With r2SCAN+SOC, we obtain for Ni<sub>2</sub>Au (P-3m1, No. 164) (at the lattice parameters of Rh<sub>2</sub>Au) a density of states within about 0.2 eV of the Fermi energy of 1.023 states/eV per atom, a largest on-site spin moment of 0.816 μB and a largest absolute orbital contribution to an atom's magnetic moment of 0.064 μB.
With TASK, we obtain for PbAu<sub>2</sub>SiS<sub>4</sub> (I222, No. 23) a m<sub>e</sub>* of 0.77 m_0.
Calculations on PbHfS<sub>3</sub> (R3c, No. 161) with r²SCAN yield a harmonic mean of the directional hole effective masses of 0.683 m_0.
With MACE-MPA-0 (machine-learned potential), we obtain for NbRuCu (I4mm) a second-order elastic constant C<sub>44</sub> of 82.93 GPa and a Voigt-Reuss-Hill Poisson ratio ν<sub>VRH</sub> of 0.333.
With r2SCAN+D3(BJ), we obtain for N (C222<sub>1</sub>, No. 20) (pressure: 1 GPa) a calculated band gap of 7.4 eV. In the lab, N2 (Pa-3) shows an optical gap of 8.5 eV (film, 6 K, VUV absorption).
Calculations on Y<sub>3</sub>Pt<sub>4</sub>As<sub>4</sub> (Immm, No. 71) with optB88-vdW (remark: doubtful: it includes the strain energy of another functional's geometry) yield a heat of formation of -0.9 eV per atom.
With LDA, we obtain for HfZrN<sub>2</sub> (C2/m, No. 12) a heat of formation of -2.4 eV per atom.
Calculations on SiH4 (I-43m) with HLE17 yield an optical transition energy (median) of 10.40 eV.
Calculations on ScAuAl (P-62c) with PBEsol yield a cell volume per atom of 18 Å³ per atom.
With PBEsol, we obtain for Ru<sub>3</sub>Ir<sub>3</sub>Co (Cm, No. 8) (parallel spin configuration) a density of states within about 0.4 eV of the Fermi energy of 1.051 states/eV per atom, a spin polarization around the Fermi energy of -7.28 % and a largest on-site spin moment of 1.538 μB.
Calculations on MgZn<sub>2</sub>Se<sub>3</sub> (P-3m1, No. 164) with r²SCAN yield a heat of formation of -0.8 eV per atom.
Calculations on BiSb3S3 (R-3m) with r2SCAN+D3(BJ) yield a D<sub>calc</sub> of 5.897 g/cm³, an avg. NN distance r<sub>NN</sub> of 2.779 Å, a cell parameter a of 4.062 Å, a unit-cell edge length c of 79.26 Å and an average first-shell bond length around the S site of 2.829 Å.
Calculations on Ce<sub>2</sub>O<sub>2</sub>S (P-3m1, No. 164) (+3% (0001) biaxial strain) with PBEsol yield a cell volume per atom of 18 Å³ per atom.
With PET-MAD-S 1.6 (machine-learned potential), we obtain for Au2CuTiTe4 (I-42m) a bulk modulus B of 58 GPa.
With RPA@r2SCAN, we obtain for Ca<sub>2</sub>Si<sub>3</sub>O<sub>8</sub> (C2/m, No. 12) a heat of formation of -3.1 eV per atom.
With HSE06, we obtain for Cd<sub>2</sub>Be<sub>4</sub>Se<sub>3</sub>Te<sub>3</sub> (P3m1, No. 156) a cell volume per atom of 23 Å³ per atom.
With r²SCAN, we obtain for SiSn (P63mc) (+3% biaxial strain in the (0001) plane, other dimensions held) a strain energy E<sub>s</sub> of 23.17 meV per atom and an average in-plane stress (tensile positive) of 4.254 GPa.
With PET-OMAD-S+D3(BJ) (machine-learned potential), we obtain for C10H9BrClNO2 (P21) (at 8 GPa) a cell volume per atom of 8 Å³ per atom. As measured, C10H9BrClNO2 (P21) at ambient pressure has a volume of 10.69 Å³/atom (110 K, diffraction).
With r2SCAN+rVV10, we obtain for Ge<sub>3</sub>Si<sub>2</sub>C (P3m1, No. 156) (remark: doubtful: it includes the strain energy of another functional's geometry) a heat of formation of 0.4 eV per atom.
With r²SCAN, we obtain for Hf<sub>3</sub>Co<sub>2</sub>Ru<sub>2</sub>Si<sub>5</sub> (Pmm2, No. 25) a cell volume per atom of 16 Å³ per atom.
Calculations on a sheet of In3GaTe4 (+1.5% uniaxial strain along a shortest lattice vector) with LDA yield a m<sub>e</sub>* of 0.15 m_0.
With MACE-MPA-0 (machine-learned potential), we obtain for Fe2Pt3Mn2 (C2/m) (remark: not the ground state; without LO-TO splitting) a highest Γ-point phonon frequency of 222 1/cm.
With PBEsol, we obtain for keatite (SiO<sub>2</sub>) (P4<sub>3</sub>2<sub>1</sub>2, No. 96) (-4.5% axial strain in the [110] direction) a cell parameter a of 7.409 Å, a unit-cell edge length c of 9.442 Å, a D<sub>calc</sub> of 2.314 g/cm³, an avg. NN distance r<sub>NN</sub> of 1.614 Å, a shortest O nearest-neighbour distance of 1.606 Å and a longest O–X distance (X = first-shell neighbor) of 1.628 Å. In the lab, unstrained SiO2 (P43212) shows a = 7.462, c = 8.596 Å (powder, 298 K, synchrotron X-ray diffraction). In the lab, unstrained SiO2 (amorphous, fused quartz fiber) shows a density of 2.2 g/cm³.
Calculations on HfWSe<sub>4</sub> (P2/m, No. 10) with vdW-DF-cx yield a density of states within about 0.2 eV of the Fermi energy of 0.534 states/eV per atom.